{"formula": "ZnCs2F5", "sg": "P4/mmm", "case": "-2% biaxial strain in the (001) plane", "xc": "LDA", "remark": "without LO-TO splitting", "highest Γ-point phonon frequency [cm⁻¹]": 470}
{"formula": "Y3Cu2Ag", "sg": "P4/mmm", "xc": "PET-MAD-S 1.6 (machine-learned potential)", "remark": "without LO-TO splitting", "highest Γ-point phonon frequency [cm⁻¹]": 158}
{"formula": "ScInNa2S4", "sg": "P-3m1", "xc": "PET-MAD-S 1.6 (machine-learned potential)", "remark": "without LO-TO splitting", "highest Γ-point phonon frequency [cm⁻¹]": 360}
{"formula": "Ag8Re", "sg": "I4/mmm", "xc": "r²SCAN", "remark": "without LO-TO splitting", "highest Γ-point phonon frequency [cm⁻¹]": 151}
{"formula": "SrRuZn", "sg": "P-6m2", "xc": "vdW-DF", "remark": "without LO-TO splitting", "highest Γ-point phonon frequency [cm⁻¹]": 200}
{"formula": "Ta2AgAl5", "sg": "P4/mmm", "xc": "EAM (force field)", "remark": "without LO-TO splitting", "highest Γ-point phonon frequency [cm⁻¹]": 284}
{"formula": "CO2", "sg": "R-3m", "case": "at 6 GPa", "xc": "LDA", "remark": "without LO-TO splitting", "highest Γ-point phonon frequency [cm⁻¹]": 2354, "lab value": "CO2 (alpha-CO2 (cubic), Pa-3): highest zone-centre phonon 2344 cm⁻¹ (film, 65 K, infrared transmission spectroscopy)"}
{"formula": "HfV2WO10", "sg": "P4", "xc": "HSE06", "remark": "without LO-TO splitting", "highest Γ-point phonon frequency [cm⁻¹]": 1037}
{"formula": "MgNi3S4", "sg": "P-43m", "case": "on the lattice of MnNi3S4", "xc": "r²SCAN", "remark": "without LO-TO splitting", "highest Γ-point phonon frequency [cm⁻¹]": 469}
{"formula": "Sc4HgAs4Se", "sg": "R3m", "case": "-3% uniaxial strain along [11-20]", "xc": "PBEsol", "remark": "without LO-TO splitting", "highest Γ-point phonon frequency [cm⁻¹]": 298}
{"formula": "TiPtCu", "sg": "P4/nmm", "xc": "PBEsol", "remark": "without LO-TO splitting", "highest Γ-point phonon frequency [cm⁻¹]": 287}
{"formula": "Ti2Pd2GeSi", "sg": "R3m", "xc": "r²SCAN", "remark": "without LO-TO splitting", "highest Γ-point phonon frequency [cm⁻¹]": 319}
{"formula": "HfMo3S7Te", "sg": "P3m1", "xc": "rVV10", "remark": "without LO-TO splitting", "highest Γ-point phonon frequency [cm⁻¹]": 417}
{"formula": "In4N3Sb", "sg": "R3m", "xc": "PET-OMat-S (machine-learned potential)", "remark": "without LO-TO splitting", "highest Γ-point phonon frequency [cm⁻¹]": 557}
{"formula": "cubic HgTe", "sg": "F-43m", "case": "+1% uniaxial strain along [111]", "xc": "PBEsol", "remark": "without LO-TO splitting", "highest Γ-point phonon frequency [cm⁻¹]": 108, "lab value": "HgTe (zinc blende, F-43m): highest zone-centre phonon 116 cm⁻¹ (film, 1.5 K, resonant Raman scattering)"}
{"formula": "WZrS2Te2", "sg": "P3m1", "xc": "r2SCAN+rVV10", "remark": "without LO-TO splitting", "highest Γ-point phonon frequency [cm⁻¹]": 369}
{"formula": "SnGa2Sr3Si", "sg": "Imm2", "case": "+2.25% shear strain between [001] and [100]", "xc": "HSE06", "remark": "without LO-TO splitting", "highest Γ-point phonon frequency [cm⁻¹]": 276}
{"formula": "A15 SnV3", "case": "-1.5% uniaxial strain along [110], other dimensions held", "xc": "PET-MAD-S 1.6 (machine-learned potential)", "remark": "without LO-TO splitting", "highest Γ-point phonon frequency [cm⁻¹]": 273}
{"formula": "Au2As", "sg": "Fm-3m", "xc": "HSE06", "remark": "without LO-TO splitting", "highest Γ-point phonon frequency [cm⁻¹]": 105}
{"formula": "Sn2YZn", "sg": "I4/mmm", "xc": "PET-OMat-S (machine-learned potential)", "remark": "without LO-TO splitting", "highest Γ-point phonon frequency [cm⁻¹]": 175}
{"formula": "CdNaCsSe2", "sg": "I-4m2", "xc": "PET-OMAD-S (machine-learned potential)", "remark": "without LO-TO splitting", "highest Γ-point phonon frequency [cm⁻¹]": 242}
{"formula": "CuAsTe", "sg": "Pmn2_1", "xc": "PBEsol", "remark": "without LO-TO splitting", "highest Γ-point phonon frequency [cm⁻¹]": 207}
{"formula": "InSb-I", "case": "+2% biaxial strain in the (001) plane", "xc": "PBEsol", "remark": "without LO-TO splitting", "highest Γ-point phonon frequency [cm⁻¹]": 170, "lab value": "unstrained InSb (F-43m): highest zone-centre phonon 184.8 cm⁻¹"}
{"formula": "ordered Sr0.5Ca0.5AuP", "sg": "P-3m1", "xc": "PET-OMAD-S (machine-learned potential)", "remark": "without LO-TO splitting", "highest Γ-point phonon frequency [cm⁻¹]": 248}
{"formula": "Lu2BaO4", "sg": "Cmcm", "xc": "PBEsol", "remark": "without LO-TO splitting", "highest Γ-point phonon frequency [cm⁻¹]": 590}
{"formula": "AgNb2Ta3", "sg": "P4/mmm", "xc": "PBEsol", "remark": "without LO-TO splitting", "highest Γ-point phonon frequency [cm⁻¹]": 219}
{"formula": "ordered CdSn0.5Ge0.5N2", "sg": "I-4", "case": "on the lattice of Zn2SnGeN4", "xc": "PBEsol", "remark": "without LO-TO splitting", "highest Γ-point phonon frequency [cm⁻¹]": 852}
{"formula": "Nb2AuC", "sg": "P63/mmc", "xc": "PBEsol", "remark": "without LO-TO splitting", "highest Γ-point phonon frequency [cm⁻¹]": 662}
{"formula": "CCl2F2", "sg": "Fdd2", "xc": "LDA", "remark": "doubtful: it relaxed to a cell whose proportions differ from the given one's by over 8%; without LO-TO splitting", "highest Γ-point phonon frequency [cm⁻¹]": 1099}
{"formula": "CuIr2Zr", "sg": "P4/mmm", "xc": "PET-OMat-S (machine-learned potential)", "remark": "without LO-TO splitting", "highest Γ-point phonon frequency [cm⁻¹]": 211}
{"formula": "AlNb4SiN2", "sg": "P-6m2", "xc": "PBEsol", "remark": "without LO-TO splitting", "highest Γ-point phonon frequency [cm⁻¹]": 601}
{"formula": "In3Al2SbAs4", "sg": "R3m", "xc": "r²SCAN", "remark": "without LO-TO splitting", "highest Γ-point phonon frequency [cm⁻¹]": 361}